Simulation summary

crystal & space group & case & functional & remark & E$_{vac}$ − E$_{CBM}$ [eV] & experiment \\
\hline
HgGeNAs & P3m1, no. 156 & (11-20)-oriented surface, 5.8 Å film & PBEsol+D3(BJ) & - & 4.79 & - \\
ordered Cd$_{0.5}$Hg$_{0.5}$S$_{0.5}$Se$_{0.5}$ & P3m1, no. 156 & (11-20)-oriented surface, 6.5 Å film & vdW-DF-cx & - & 4.20 & - \\
β-silicon carbide & - & (110)-oriented surface, 6.2 Å film, hydrogen-capped & PBEsol & - & 2.82 & - \\
2H-gallium antimonide & - & (11-20)-oriented surface, 8.6 Å film & PBEsol & - & 3.91 & GaSb (zinc blende, F-43m): electron affinity = 4.06 eV \\
SnGe$_{2}$Si$_{3}$P$_{6}$ & - & 2D form & PBE+D3(BJ) & - & 4.08 & - \\
α-SnO & P4/nmm & sheet, 5 layers & PBE+D2 & - & 3.99 & SnO (P4/nmm): electron affinity = 3.8 eV (printed film about 4 nm thick, UPS) \\
Al2TeSe & R3m & sheet, 2 layers & LDA & doubtful & 4.04 & - \\
AlGaInP$_{3}$ & Cm, no. 8 & (010)-oriented surface, 7.9 Å film & PBE & - & 4.11 & - \\
ordered Zr$_{0.5}$Ti$_{0.5}$O$_{2}$ & Pmma, no. 51 & (100)-oriented surface, 5.8 Å film & PBEsol & - & 4.26 & - \\
stishovite (silica) & P4$_{2}$/mnm, no. 136 & (100)-oriented surface, 6.3 Å film & r2SCAN & - & 3.64 & SiO2 (amorphous): electron affinity = 0.9 eV (298 K) \\
Hg2SeTe & P3m1 & (11-20) surface, 4.4 Å film & PBE+D3(BJ) & - & 3.57 & - \\
ordered GeS$_{0.5}$Te$_{0.5}$ & Cm, no. 8 & (010)-oriented surface, 4.0 Å film & PBE & - & 3.95 & - \\
InAlO3 & P63/mmc & (10-10) surface, 8.5 Å film & PBE0@PBE & - & 3.62 & - \\
ZrHfSe4 & I-4m2 & (100) surface, 7.9 Å film & HSE06 & - & 4.79 & - \\
BiSbTe3 & C2/m & sheet, 1 layer & HSE06@PBE & - & 4.01 & - \\
BaTeS2 & P-421m & (100) surface, 14.4 Å film & PBEsol & - & 4.12 & - \\
ScAgBr4 & P2/m & sheet, 2 layers & PBE+D3(BJ) & - & 4.63 & - \\
CuBaP & P6$_{3}$/mmc, no. 194 & (11-20)-oriented surface, 6.1 Å film & LDA & - & 3.05 & - \\
ordered Ge$_{0.5}$Si$_{0.5}$CrSe$_{3}$ & R3, no. 146 & 2D form, 1 layer & LDA & - & 5.10 & - \\
Bi$_{3}$SbTe$_{6}$ & - & neutral Te-site vacancy (VTe) (site 1 of 6) in a sheet, 20-atom cell & optB88-vdW & - & 4.56 & - \\
TiGeCSi & P3m1, no. 156 & (11-20)-oriented surface, 5.4 Å film & PBEsol & - & 4.19 & - \\
ordered Sn$_{0.5}$Ge$_{0.5}$Sb$_{2}$Se$_{4}$ & Cm, no. 8 & 2D form, 1 layer & HSE06@PBE & doubtful: the step to a band edge, which was taken from another method's bands, may not hold here & 4.66 & - \\
MoSeTe & P-3m1 & sheet, 1 layer & PBE+D3(BJ) & doubtful & 4.11 & - \\
wurtzite magnesium telluride & - & (11-20)-oriented surface, 9.1 Å film & LDA & - & 3.34 & - \\
2H-WS2 & P63/mmc & sheet, 5 layers & HSE06@PBE & - & 3.76 & WS2 (R3m): electron affinity = 3.62 eV (film, 1 layer, inverse photoemission with UPS) \\
wurtzite CdTe & P63mc & (10-10) surface, 11.9 Å film & PBEsol & - & 4.01 & CdTe (zinc blende, F-43m): electron affinity = 4.3 eV \\
MgGeN2 & P3m1 & (11-20) surface, 4.8 Å film & PBE+D3 & - & 4.19 & - \\
BiSbSeTe$_{2}$ & Pm, no. 6 & 2D form, 1 layer & LDA & doubtful & 4.93 & - \\
zinc telluride & - & (110)-oriented surface, 17.5 Å film & HSE06@PBE & - & 3.28 & ZnTe (F-43m): electron affinity = 3.5 eV (approximate value) \\
SnZrS$_{4}$ & P2/m, no. 10 & 2D form, 2 layers & PBE+D3(BJ) & - & 6.35 & - \\
BiSbSe$_{3}$ & Pnma, no. 62 & (100)-oriented surface, 5.8 Å film & PW91 & - & 4.53 & - \\
AlScY$_{2}$O$_{6}$ & - & film, in (11-20) orientation,, about 8 Å thick & r2SCAN & - & 2.06 & - \\